Simulation summary

Task: estimate the DFT-PBEsol result for Mg₃SbBi [#156].
Answer: lattice constant a 4.603 Å, lattice constant c 7.259 Å, density 5.032 g/cm³, mean distance to the nearest neighbour 2.912 Å, shortest distance from Bi to its first shell of neighbours 2.885 Å and longest distance from Bi to its first shell of neighbours 3.119 Å

Q: What does PBE+D3(BJ) give for V₂Sn₂S₇Se [#156]?
A: The lattice constant a is 3.496 Å, the lattice constant c is 22.62 Å, the density is 4.459 g/cm³, the mean distance to the nearest neighbour is 2.479 Å, the shortest distance from Sn to its first shell of neighbours is 2.537 Å and the longest distance from Sn to its first shell of neighbours is 2.539 Å.

Q: What does PBE+U give for MgLa₂CrO₆ [#2]?
A: The lattice constant a is 5.497 Å, the lattice constant b is 5.530 Å and the lattice constant c is 5.550 Å.

Task: estimate the DFT-PBE result for CrFe₃O₆ [#146] (+2% biaxial strain in the (0001) plane).
Answer: lattice constant a 5.118 Å, lattice constant c 13.56 Å, density 5.110 g/cm³, mean distance to the nearest neighbour 1.954 Å, shortest distance from Cr to its first shell of neighbours 1.952 Å and longest distance from Cr to its first shell of neighbours 2.016 Å

Q: What does DFT-PBE give for TiNb [R-3m] (at 2.5 GPa)?
A: The lattice constant a is 2.928 Å, the lattice constant c is 14.28 Å, the density is 6.615 g/cm³, the mean distance to the nearest neighbour is 2.919 Å, the shortest distance from Ti to its first shell of neighbours is 2.919 Å and the longest distance from Ti to its first shell of neighbours is 2.928 Å.

Q: What does DFT-PBE give for cubic strontium hafnate [#221]?
A: The lattice constant a is 4.139 Å, the density is 7.358 g/cm³ and the mean distance to the nearest neighbour is 2.241 Å.
Experiment gives it a = 4.08 Å (E2_1 (perovskite type)). Experiment gives SrHfO3 (orthorhombic perovskite, Pnma) a density of 7.6 g/cm³.

Q: What does rev-vdW-DF2 give for TiReS4 [P-6m2] (at 1.5 GPa)?
A: The lattice constant a is 3.261 Å, the lattice constant c is 11.53 Å, the density is 5.666 g/cm³, the mean distance to the nearest neighbour is 2.408 Å and the mean distance from the S site to its 3 nearest neighbours is 2.408 Å.

Q: What does DFT-PBEsol give for MgCd2Te3 [P3m1] (+1% biaxial strain in the (0001) plane)?
A: The lattice constant a is 4.630 Å, the lattice constant c is 11.10 Å, the density is 5.095 g/cm³, the mean distance to the nearest neighbour is 2.805 Å, the shortest distance from Te to its first shell of neighbours is 2.791 Å and the longest distance from Te to its first shell of neighbours is 2.825 Å.

Task: estimate the DFT-PBEsol result for Pb2TiSnO6 [P4mm].
Answer: lattice constant a 3.993 Å, lattice constant c 8.174 Å, density 8.627 g/cm³ and mean distance to the nearest neighbour 2.080 Å

Q: What does DFT-r2SCAN give for TiVW₂N₂ [#5]?
A: The lattice constant a is 5.961 Å, the lattice constant b is 7.783 Å, the lattice constant c is 4.214 Å, the density is 11.87 g/cm³ and the mean distance to the nearest neighbour is 2.078 Å.

Task: estimate the DFT-PBEsol result for WSiC₂ [#156] (+0.5% biaxial strain in the (0001) plane).
Answer: lattice constant a 3.108 Å, lattice constant c 11.06 Å, density 8.473 g/cm³, mean distance to the nearest neighbour 1.938 Å, shortest distance from W to its first shell of neighbours 2.002 Å and longest distance from W to its first shell of neighbours 2.100 Å

Task: estimate the DFT-PBE result for ZrSiO₄ (zirconium silicate) [#141] (-3% uniaxial strain along [110]).
Answer: lattice constant a 6.637 Å, lattice constant c 6.055 Å, density 4.570 g/cm³, mean distance to the nearest neighbour 1.721 Å, shortest distance from O to its first shell of neighbours 1.638 Å and longest distance from O to its first shell of neighbours 1.638 Å
In experiments on unstrained ZrSiO4 (zircon, I41/amd), a = 6.58, c = 5.93 Å. In experiments on unstrained ZrSiO4 (α, I41/amd), the density is 4.7 g/cm³.

Q: What does DFT-PBE give for SnPb₄Si [#156]?
A: The lattice constant a is 4.722 Å, the lattice constant c is 23.78 Å, the density is 7.055 g/cm³, the mean distance to the nearest neighbour is 2.860 Å, the shortest distance from Sn to its first shell of neighbours is 2.812 Å and the longest distance from Sn to its first shell of neighbours is 3.009 Å.

Task: estimate the DFT-PBE result for Ga2SbAs [P3m1].
Answer: lattice constant a 4.227 Å, lattice constant c 6.966 Å, density 5.179 g/cm³ and mean distance to the nearest neighbour 2.553 Å

Task: estimate the DFT-PBEsol result for PdAuSn₈ [#21].
Answer: lattice constant a 6.461 Å, lattice constant b 11.51 Å, lattice constant c 6.497 Å, density 8.615 g/cm³ and mean distance to the nearest neighbour 2.793 Å

Q: What does DFT-r2SCAN give for CuGaW₂O₈ [#15] (-2% biaxial strain in the (100) plane)?
A: The lattice constant a is 9.415 Å, the lattice constant b is 11.14 Å, the lattice constant c is 4.837 Å, the density is 8.232 g/cm³, the mean distance to the nearest neighbour is 1.877 Å and the shortest distance from W to its first shell of neighbours is 1.810 Å.

Q: What does DFT-PBEsol give for zinc-blende manganese mononitride?
A: The lattice constant a is 4.204 Å, the density is 6.164 g/cm³, the mean distance to the nearest neighbour is 1.820 Å and the shortest distance from Mn to another atom is 1.820 Å.

Task: estimate the DFT-PBE result for HfNbGe₂O₈ [#115] (at 3 GPa).
Answer: lattice constant a 3.474 Å, lattice constant c 10.64 Å, density 7.042 g/cm³, mean distance to the nearest neighbour 1.950 Å, shortest distance from Hf to its first shell of neighbours 1.992 Å and longest distance from Hf to its first shell of neighbours 1.992 Å

Q: What does DFT-PBE give for PbSiGe₂ [#25] (+1.5% uniaxial strain along [100])?
A: The lattice constant a is 4.265 Å, the lattice constant b is 4.245 Å, the lattice constant c is 6.055 Å, the density is 5.764 g/cm³, the mean distance to the nearest neighbour is 2.559 Å and the shortest distance from Pb to its first shell of neighbours is 2.679 Å.

Task: estimate the DFT-r2SCAN result for ThIr2Si2 [P4/nmm].
Answer: lattice constant a 4.177 Å, lattice constant c 9.932 Å, density 12.89 g/cm³, mean distance to the nearest neighbour 2.582 Å, shortest distance from Si to its first shell of neighbours 2.421 Å and longest distance from Si to its first shell of neighbours 2.455 Å

Q: What does DFT-r2SCAN give for Si₃GeC₂ [#9]?
A: The lattice constant a is 5.809 Å, the lattice constant b is 10.09 Å, the lattice constant c is 5.736 Å, the density is 3.775 g/cm³, the mean distance to the nearest neighbour is 1.979 Å and the β of the conventional cell is 108.7 °.

Task: estimate the PBE+U result for Rb₂Bi₂Co₂O₇ [#12].
Answer: lattice constant a 10.27 Å, lattice constant b 6.073 Å, lattice constant c 8.636 Å and β of the conventional cell 92.70 °

Q: What does DFT-PBEsol give for HfZrTi₂O₈ [#89]?
A: The lattice constant a is 5.048 Å, the lattice constant c is 4.861 Å, the density is 6.615 g/cm³ and the mean distance to the nearest neighbour is 1.917 Å.

Task: estimate the DFT-PBE result for Ge₁₅Si [#156] (-2.4% biaxial strain in the (0001) plane).
Answer: lattice constant a 3.961 Å, lattice constant c 26.84 Å, density 5.088 g/cm³, mean distance to the nearest neighbour 2.446 Å, shortest distance from Si to its first shell of neighbours 2.427 Å and longest distance from Si to its first shell of neighbours 2.445 Å

Q: What does DFT-r2SCAN give for Ti₃VSi₂Ge₂ [#47] (+0.8% biaxial strain in the (001) plane)?
A: The lattice constant a is 3.608 Å, the lattice constant b is 4.473 Å, the lattice constant c is 7.404 Å, the density is 5.503 g/cm³, the mean distance to the nearest neighbour is 2.573 Å and the shortest distance from V to its first shell of neighbours is 2.552 Å.

Q: What does DFT-PBEsol give for Pb₃F₅Cl [#36] (at 4.5 GPa)?
A: The lattice constant a is 4.151 Å, the lattice constant b is 7.196 Å, the lattice constant c is 20.16 Å, the density is 8.297 g/cm³, the mean distance to the nearest neighbour is 2.460 Å and the mean distance from the Cl site to its 19 nearest neighbours is 3.527 Å.

Q: What does DFT-r2SCAN give for ZrNb₅N₆ [#65] (at 9 GPa)?
A: The lattice constant a is 4.382 Å, the lattice constant b is 13.25 Å, the lattice constant c is 4.410 Å, the density is 8.297 g/cm³, the mean distance to the nearest neighbour is 2.171 Å and the shortest distance from N to its first shell of neighbours is 2.147 Å.

Q: What does r2SCAN+D3(BJ) give for AlBNP [#187]?
A: The lattice constant a is 3.150 Å, the lattice constant c is 7.263 Å, the density is 2.202 g/cm³ and the mean distance to the nearest neighbour is 1.819 Å.

Task: estimate the PBE+D3(BJ) result for NbW₃S₇Se [#6] (+0.75% uniaxial strain along [010]).
Answer: lattice constant a 5.548 Å, lattice constant b 3.230 Å, lattice constant c 12.05 Å, density 7.286 g/cm³, mean distance to the nearest neighbour 2.422 Å and shortest distance from S to its first shell of neighbours 2.402 Å

Task: estimate the DFT-PBE result for LaB₂C₂ [#127] (+2% biaxial strain in the (001) plane).
Answer: lattice constant a 5.510 Å, lattice constant c 3.946 Å, density 5.116 g/cm³, mean distance to the nearest neighbour 1.827 Å, shortest distance from La to its first shell of neighbours 2.860 Å and longest distance from La to its first shell of neighbours 2.906 Å
In experiments on unstrained LaB2C2 (P4/mbm), a = 5.402, c = 3.959 Å (diffraction).

Task: estimate the DFT-PBE result for SnSiC₂ [#186].
Answer: lattice constant a 3.342 Å, lattice constant c 11.04 Å, density 5.312 g/cm³, mean distance to the nearest neighbour 1.967 Å, shortest distance from C to its first shell of neighbours 1.872 Å and longest distance from C to its first shell of neighbours 2.213 Å

Task: estimate the DFT-PBE result for V2CoNiSi8 [R3m] (+1% biaxial strain in the (0001) plane).
Answer: lattice constant a 3.687 Å, lattice constant c 43.74 Å, density 4.298 g/cm³, mean distance to the nearest neighbour 2.362 Å, shortest distance from V to its first shell of neighbours 2.510 Å and longest distance from V to its first shell of neighbours 2.692 Å